Simulation summary

| Compound | Space group | Method | V_MLIP (MLIP-relaxed geometry, not DFT-relaxed) [Å³ per atom] | ΔEf with both energy and relaxation from an ML potential instead of DFT [eV/atom] | ΔE_MLIP vs. competing phases (MLIP-relaxed, not DFT-relaxed) [meV per atom] | experiment |
|---|---|---|---|---|---|---|
| LiScBe4 | P-6m2 | a learned potential, on a structure that the potential relaxed and DFT didn't | 11.26 | -0.008 | 145 | - |
| Li-Pd-Bi compound Li4PdBi5 | P4/mmm, #123 | a learned potential, on a structure that the potential relaxed and DFT didn't | 22.74 | -0.380 | 36 | - |
| LiLuMg2Si2 (lithium lutetium magnesium silicide) | P-3m1, #164 | a learned potential, on a structure that the potential relaxed and DFT didn't | 18.60 | -0.383 | 55 | - |
| Ba-Ag-Sn compound BaAg2Sn3 | P6/mmm, #191 | a learned potential, on a structure that the potential relaxed and DFT didn't | 26.00 | -0.312 | 75 | - |
| Ba3Cd26P6 | P4/mmm | a learned potential, on a structure that the potential relaxed and DFT didn't | 22.37 | -0.240 | 68 | - |
| KIn2C4 | P6/mmm | a learned potential, on a structure that the potential relaxed and DFT didn't | 19.79 | -0.040 | 38 | - |
| bismuth sulphide | P2_1/m, #11 | a learned potential, on a structure that the potential relaxed and DFT didn't | 25.44 | -0.268 | 41 | Bi2S3 (Pnma): volume 25.35 Å³/atom (diffraction), formation enthalpy -143.1 kJ/mol (298 K, tabulated standard enthalpy of formation) |
| Zr3MoSb2 | P-4m2 | a learned potential, on a structure that the potential relaxed and DFT didn't | 20.83 | -0.609 | 87 | - |
| Mo2Ru5BeB2 (molybdenum ruthenium beryllium boride) | P4/mbm, #127 | a learned potential, on a structure that the potential relaxed and DFT didn't | 11.68 | -0.298 | -36 | - |
| AlTe2I | Pmn2_1, #31 | a learned potential, on a structure that the potential relaxed and DFT didn't | 35.53 | -0.434 | 88 | - |
| NaCa3NbN4 | P-1 | a learned potential, on a structure that the potential relaxed and DFT didn't | 15.95 | -1.019 | 9 | - |
| Li4CN2F2 | P1, #1 | a learned potential, on a structure that the potential relaxed and DFT didn't | 10.12 | -1.743 | 84 | - |
| Lu-Y-Ni-Cu compound Lu4YNiCu2 | P4/mmm, #123 | a learned potential, on a structure that the potential relaxed and DFT didn't | 21.63 | -0.227 | 33 | - |
| Zr3Mo2Si3B | P6_3/mcm, #193 | a learned potential, on a structure that the potential relaxed and DFT didn't | 15.32 | -0.746 | 78 | - |
| Sc-Tc-Co compound Sc2Tc3Co | P6_3/mmc, #194 | a learned potential, on a structure that the potential relaxed and DFT didn't | 15.91 | -0.275 | 15 | - |
| Sr2MgMoN4 (strontium magnesium molybdenum nitride) | Pnma, #62 | a learned potential, on a structure that the potential relaxed and DFT didn't | 15.06 | -0.964 | -28 | - |